compound; space group; observed; theory; remark; volume per atom [Å^3/atom]
Ca3Ag3As2P; P-62m; -; DFT (PBE); -; 21.3
NaAgLi2Se2; P-4m2; -; PET-OMat-S (machine-learned potential); -; 21.6
ordered Cs0.5Rb0.5H; P4/mmm; -; DFT (r2SCAN); -; 30.1
KAu4Ge2; I4/mcm; -; DFT (PBE); -; 22.7
Mn2Fe5Co; C2/m; -; DFT (PBEsol); -; 10.8
Ge2NbTiO8; C222; -; DFT (PBEsol); -; 11.5
iron diarsenide; Pnnm; volume = 15.24 Å³/atom (diffraction); PET-OMat-S (machine-learned potential); -; 15.3
NbTa2O6; P-3m1; -; MACE-MPA-0 (machine-learned potential); doubtful: it relaxed to a cell whose proportions differ from the given one's by over 8%; 10.6